DFT results

[MVS] magnesium peroxide in Cmcm: calculated band gap = 2.08 eV; vs lab value: MgO2 (Pa-3): optical gap = 4.41 eV (nanostructure, UV-Vis absorption)